Simulation summary

TiSi₃O₈ [#156], +1.5% biaxial strain in the (10-10) plane by GLLB-SC (remark: doubtful) => conduction-band effective mass 6.77 m_e
BaCrSb₂ [#139] by PET-OMat-S (machine-learned potential) (remark: not the ground state) => arithmetic mean of the Voigt and Reuss shear moduli 18.64 GPa, Young's modulus E in the Hill approximation 47.42 GPa, C11 65.29 GPa, C12 20.44 GPa, C13 26.39 GPa, C33 40.77 GPa
Sc₂YN₃ [#12] by SevenNet-0 (machine-learned potential) => formation energy from the elements -1.84 eV per atom
B2 CsCl, +1.5% biaxial strain in the (111) plane by DFT-PBEsol (remark: without LO-TO splitting) => ω_max(Γ) 99 cm-1; vs measured: CsCl (Pm-3m): highest zone-centre phonon = 101 cm⁻¹ (film, far-infrared transmission)
MgNiO₂ [#164] by MACE-MPA-0 (machine-learned potential) => speed of sound (shear waves, polycrystal) 4.627 km/s, Debye temperature derived from elastic moduli 716.9 K
As₂S₃, sheet, -1% uniaxial strain in its plane, at right angles to a shortest lattice vector by DFT-PBEsol => conduction band minimum below the vacuum level 3.83 eV
ullmannite NiSbS, +2.4% biaxial strain in the (001) plane by DFT-PBE => near-Fermi-level density of states (DOS, window half-width ≈ 0.4 eV) 0.453 states/eV per atom
CoAg3Cu2 [P4mm] by EAM (force field) => C44 60.68 GPa
MgBi [#187], -1% biaxial strain in the (0001) plane by DFT-PBEsol => theoretical bandgap 0.00 eV
MgSn₅O₆ [#99] by PBE+D3(BJ) => theoretical bandgap 0.47 eV
FePtNi₂ [#47] by WC => theoretical bandgap 0.00 eV
LiBiSn₂O₆ [#146], at 4 GPa by DFT-PBEsol => cell volume per atom 12.2 Å3/atom